DFT results

Task: estimate the PET-OMat-S (machine-learned potential) result for CdIn4P4S (space group R3m).
Answer: ΔEf -0.3 eV per atom

Task: estimate the HSE06 result for Lu2S2Te (space group Immm) (at the lattice parameters of In2S2Te).
Answer: theoretical minimum vertical band gap 2.528 eV

Task: estimate the r²SCAN result for TaSn2 (space group P6422).
Answer: ΔEf 0.1 eV per atom

Experiment gives Cs2UO2Cl4 (C2/m) a refractive index of 1.687 (at 589 nm, greatest principal value).
Task: estimate the GGA-PBEsol result for dicesium uranyl tetrachloride (space group C2/m).
Answer: lowest optical phonon frequency at Γ (imaginary shown as negative) 31.71 cm^-1, average electronic part of the relative permittivity 2.990 and polarization-averaged long-wavelength refractive index 1.729

Q: What does GGA-PBEsol give for Nb4W2RuCu (space group R-3m)?
A: The theoretical electronic band gap is 0.0 eV.

Task: estimate the r²SCAN result for PtFe6Ni7 (space group P4/mmm) (at 1.5 GPa).
Answer: (V − V0)/V0 -0.730 %

Task: estimate the GGA-PBEsol result for YbAg2 (space group Fd-3m).
Answer: lowest optical phonon frequency at Γ (imaginary shown as negative) 59.21 cm^-1

Task: estimate the r²SCAN result for Mg2FeIr4Ge3 (space group P-4m2).
Answer: theoretical electronic band gap 0.0 eV

Task: estimate the rVV10 result for C10H10O4Te2 (space group P-1).
Answer: volume 11 Å³/atom

Q: What does GGA-PBEsol give for Ga2BN3 (space group Imm2) (at 10 GPa) (remark: without LO-TO splitting)?
A: The highest-frequency Γ mode without LO–TO splitting is 961 cm^-1.

Task: estimate the WC result for BaCu2Sb2 (space group P4/nmm).
Answer: electronic DOS in a window of about ±0.2 eV centered on the Fermi energy 0.363 states/eV per atom

Task: estimate the PET-OMat-S (machine-learned potential) result for Ni3Co4Ga (space group P4/mmm).
Answer: lowest optical phonon frequency at Γ (imaginary shown as negative) 125.1 cm^-1

Q: What does r²SCAN give for Hf2Zr2O (space group P4/mmm)?
A: The volume is 18 Å³/atom.

In experiments on TiPt (Pm-3m), the volume is 16.26 Å³/atom (diffraction).
Q: What does PET-MAD-S 1.6 (machine-learned potential) give for B19 TiPt (space group Pmma)?
A: The volume is 15 Å³/atom.

Task: estimate the GGA-PBEsol result for HHgOF (space group Pmn21) (remark: doubtful: the gap is so narrow that the bands may be inverted).
Answer: orientationally averaged effective hole mass (harmonic average) 1.311 m_e

Q: What does HSE06 give for LuScSi2 (space group Amm2) (remark: without LO-TO splitting)?
A: The highest-frequency Γ mode without LO–TO splitting is 385 cm^-1.